Computed values

compound  space group  case  method  remark  result  experiment
LiAs  P4/mmm  -  DFT (LDA)  -  mean density of states in a window of roughly ±0.2 eV centred on EF 0.245 states/eV per atom; mean carrier speed at the Fermi energy 13.60 10⁵ m/s  -
ordered W0.375Mo0.625  Cmm2, No. 35  +3.6% uniaxial strain along [100], other dimensions held  PET-OMat-S (machine-learned potential)  -  strain energy 27.33 meV atom⁻¹; uniaxial stress (tension positive) 14.66 GPa  -
PtHgSeTe  P4/mmm  -  PET-OMAD-S (machine-learned potential)  -  modulus of rigidity (Hill average) 25.32 GPa; Hill Young's modulus EH 70.17 GPa; elastic modulus C11 133.6 GPa; elastic modulus C12 115.1 GPa; elastic modulus C13 55.15 GPa; elastic modulus C33 202.0 GPa  -
BeZnO2  I-42d  -  vdW-DF-cx  -  reciprocal of the direction-averaged inverse hole effective mass 0.979 m₀  -
CdGeO6Zn4  Cm, No. 8  -  DFT (LDA)  doubtful: it includes the strain energy of another functional's geometry  E_form -1.4 eV/atom  -
GdIn3  Pm-3m, No. 221  -  DFT-PBEsol  -  mass per unit volume 8.657 g/cc; mean nearest-neighbor separation 3.240 Å; a-axis lattice constant 4.583 Å; average Gd-site bond length (12 nearest neighbors) 3.240 Å  a = 4.61 Å (AuCu3 type, X-ray diffraction)
O2Si  P6_222, No. 180  -  PBEsol+D3(BJ)  -  total energy with respect to the P6322 structure -26.64 meV atom⁻¹  -
As3SbSe3Te3  Pm, No. 6  -  PBE+rVV10L  doubtful: it includes the strain energy of another functional's geometry  E_form -0.1 eV/atom  -
LiSc2Ga2  P4/mbm  -1.2% biaxial strain in the (100) plane  PET-OMat-S (machine-learned potential)  -  strain energy 1.834 meV atom⁻¹; average in-plane stress (σxx + σyy)/2 (tensile > 0) -1.199 GPa  -
GeSi3  R3m  -1.2% uniaxial strain along [0001]  PET-OMat-S (machine-learned potential)  -  cell volume per atom 21 Å³/atom  -
NbO2  I4_1/amd, No. 141  -  DFT-r2SCAN  -  cell volume per atom 12 Å³/atom  NbO2 (I41/a): volume = 11.72 Å³/atom (diffraction)
Pt4GeSi3  Cmc21  -0.5% biaxial strain in the (001) plane  DFT-PBE  -  mean density of states in a window of roughly ±0.4 eV centred on EF 0.261 states/eV per atom; strain energy 0.626 meV atom⁻¹; average in-plane stress (σxx + σyy)/2 (tensile > 0) -1.243 GPa  -
CoRh  P3m1, No. 156  -  DFT-PBE  -  mean density of states in a window of roughly ±0.4 eV centred on EF 1.186 states/eV per atom; spin polarization P close to the Fermi level -9.19 %; largest local spin magnetic moment μ_spin 1.876 μ_B  -
InGaN2  R3m  +0.75% biaxial strain in the (0001) plane  DFT-PBEsol  -  a-axis lattice constant 3.375 Å; c-axis lattice parameter 16.48 Å; mass per unit volume 6.512 g/cc; mean nearest-neighbor separation 1.998 Å; shortest bond length from N to its first coordination sphere 1.921 Å; longest N–X distance (X = first-shell neighbor) 2.169 Å  -
galena (PbS)  -  at 3 GPa  AM05  -  cell volume per atom 25 Å³/atom  PbS (Fm-3m) at ambient pressure: volume = 26.06 Å³/atom (250 K, diffraction)
AlFeLa2O6  C2/m, No. 12  -  DFT-PBE  -  a-axis lattice constant 9.549 Å; lattice constant b 5.501 Å; c-axis lattice parameter 5.556 Å; mass per unit volume 6.371 g/cc; mean nearest-neighbor separation 2.033 Å; β angle of the conventional unit cell 125.4 deg  -